First-principles data

| crystal | space group | system | functional | remark | result | experimental value |
|---|---|---|---|---|---|---|
| cubic Ag₂O | - | - | PBE | without LO-TO splitting | highest-frequency Γ mode without LO–TO splitting 514 cm⁻¹ | highest zone-centre phonon 540 cm⁻¹ (powder, 300 K, far-infrared absorption) |
| W4MoN5 | Cm | - | PET-MAD-S 1.6 (machine-learned potential) | - | formation energy per atom -0.24 eV atom⁻¹ | - |
| LaAsIn₂O₆ | P-3m1 | - | PBEsol | - | volume 14.4 Å^3/atom | - |
| TiZrS₆ | - | 2D sheet, biaxially strained in plane by +1.5% | PET-OMAD-S+D3(BJ) (machine-learned potential) | - | energy relative to the unstrained structure 3.747 meV atom⁻¹; average in-plane stress σ2D (+ tensile, − compressive) 1.827 N/m | - |